crystal	symmetry	functional	a [Å]	c [Å]	measured
Na6ZnSe4	#186	GGA-PBEsol	9.277	7.094	a = 9.311 Å (300 K, powder XRD)
Hf3As2S3	#189	r²SCAN	7.155	3.696	-